Calculated properties

Within r²SCAN + spin-orbit coupling, RbSrInCl₆ in No. 163 is found to have an electronic band gap at the r2SCAN+SOC level of 4.52 eV.
KBaCoH₆ in No. 216 was studied in r²SCAN + spin-orbit coupling, where its electronic band gap at the r2SCAN+SOC level equals 2.28 eV.
Rb2BaCdAs2 in Pmc21 was studied in r²SCAN + spin-orbit coupling, where its electronic band gap at the r2SCAN+SOC level equals 0.50 eV.
Sr3SeS2 in Immm was studied in r²SCAN + spin-orbit coupling, where its electronic band gap at the r2SCAN+SOC level equals 2.69 eV.
tin sesquiselenide in No. 62 was studied in r²SCAN + spin-orbit coupling, where its electronic band gap at the r2SCAN+SOC level equals 0.68 eV.
Within r²SCAN + spin-orbit coupling, CuScS₂ in No. 12 is found to have an electronic band gap at the r2SCAN+SOC level of 0.94 eV. When CuScS2 (P3m1) is measured, the band gap is 2.05 eV (powder, diffuse reflection spectroscopy).
layered perovskite NaYTiO₄ in No. 57 was studied in r²SCAN + spin-orbit coupling, where its electronic band gap at the r2SCAN+SOC level equals 2.96 eV.
ordered Cs₀.₈Rb₀.₂Cl in No. 139 was studied in r²SCAN + spin-orbit coupling, where its electronic band gap at the r2SCAN+SOC level equals 5.47 eV.
Within r²SCAN + spin-orbit coupling, G-lanthanum disilicate is found to have an electronic band gap at the r2SCAN+SOC level of 5.53 eV.
CsYBe₂F₈ in No. 155 was studied in r²SCAN + spin-orbit coupling, where its electronic band gap at the r2SCAN+SOC level equals 7.47 eV.
C17H11N3O3 in P21 was studied in r²SCAN + spin-orbit coupling, where its electronic band gap at the r2SCAN+SOC level equals 1.77 eV.
CsAu₂As in No. 63 was studied in r²SCAN + spin-orbit coupling, where its electronic band gap at the r2SCAN+SOC level equals 1.05 eV.
KFeInH₆ in No. 149 was studied in r²SCAN + spin-orbit coupling, where its electronic band gap at the r2SCAN+SOC level equals 1.64 eV.
Ca₆GaN₅ in No. 193 was studied in r²SCAN + spin-orbit coupling, where its electronic band gap at the r2SCAN+SOC level equals 1.07 eV.
SbI5Cl6 in P-1 was studied in r²SCAN + spin-orbit coupling, where its electronic band gap at the r2SCAN+SOC level equals 1.09 eV.
LaAl₃(BO₃)₄ in No. 155 was studied in r²SCAN + spin-orbit coupling, where its electronic band gap at the r2SCAN+SOC level equals 5.38 eV.
ordered Rb₀.₅K₂.₅Bi in No. 156 was studied in r²SCAN + spin-orbit coupling, where its electronic band gap at the r2SCAN+SOC level equals 0.07 eV.
Tl₃Y₃HfS₈ in No. 166 was studied in r²SCAN + spin-orbit coupling, where its electronic band gap at the r2SCAN+SOC level equals 1.36 eV.
iodine heptafluoride in No. 41 was studied in r²SCAN + spin-orbit coupling, where its electronic band gap at the r2SCAN+SOC level equals 2.70 eV.
Within r²SCAN + spin-orbit coupling, Li₂ThSnSe₄ in No. 10 is found to have an electronic band gap at the r2SCAN+SOC level of 1.00 eV.
Al2O3 in P2/c was studied in r²SCAN + spin-orbit coupling, where its electronic band gap at the r2SCAN+SOC level equals 5.26 eV. Experimentally, Al2O3 (α, R-3c) has a band gap of 8.7 eV (single crystal).
Pb₃Te₂I₂ in No. 12 was studied in r²SCAN + spin-orbit coupling, where its electronic band gap at the r2SCAN+SOC level equals 0.62 eV.
Within r²SCAN + spin-orbit coupling, CsRb₂PaO₄ in No. 12 is found to have an electronic band gap at the r2SCAN+SOC level of 3.20 eV.
Within r²SCAN + spin-orbit coupling, K6ZnO4 in P63mc is found to have an electronic band gap at the r2SCAN+SOC level of 2.10 eV.
Within r²SCAN + spin-orbit coupling, LaAgNb₂O₇ in No. 119 is found to have an electronic band gap at the r2SCAN+SOC level of 1.36 eV.
RbSbH2Cl8 in P-1 was studied in r²SCAN + spin-orbit coupling, where its electronic band gap at the r2SCAN+SOC level equals 2.49 eV.
K₃Ga₂(PO₄)₃ in No. 33 was studied in r²SCAN + spin-orbit coupling, where its electronic band gap at the r2SCAN+SOC level equals 4.60 eV.
layered LiRhO₂ was studied in r²SCAN + spin-orbit coupling, where its electronic band gap at the r2SCAN+SOC level equals 1.85 eV.
Within r²SCAN + spin-orbit coupling, potassium dichromate in No. 15 is found to have an electronic band gap at the r2SCAN+SOC level of 3.03 eV.
C₁₄H₁₄Cu₂I₂N₄ in No. 15 was studied in r²SCAN + spin-orbit coupling, where its electronic band gap at the r2SCAN+SOC level equals 1.05 eV.
CaAgRhF6 in P42nm was studied in r²SCAN + spin-orbit coupling, where its electronic band gap at the r2SCAN+SOC level equals 2.14 eV.
YAlS₃ in No. 40 was studied in r²SCAN + spin-orbit coupling, where its electronic band gap at the r2SCAN+SOC level equals 2.70 eV.